First-principles data

| Formula | Space group | Case | Functional | Result | lab value |
|---|---|---|---|---|---|
| HfZrO4 | Cmmm | neutral vacancy on the Hf sublattice (V_{Hf}), simulation box of 24 atoms | DFT (PBE) | mean outward shift of the defect site's first shell of neighbours 0.253 Å; largest shift of a host atom 0.597 Å | - |
| tolbachite (CuCl2) | - | - | MACE-MPA-0+D3(BJ) (machine-learned potential) | volume 22 Å³ per atom | volume 21.92 Å³/atom (diffraction) |
| Y3Sc2GaN6 | P3m1 | neutral Sc-on-Y antisite (site 3 of 3), 36-atom cell, from the pure elements | DFT (PBEsol) | formation energy -0.4 eV | - |
| Ge3Si | P63mc | (10-10) surface, 13.9 Å slab, dangling bonds saturated with H | HSE06@PBE | ionization energy 4.7 eV | - |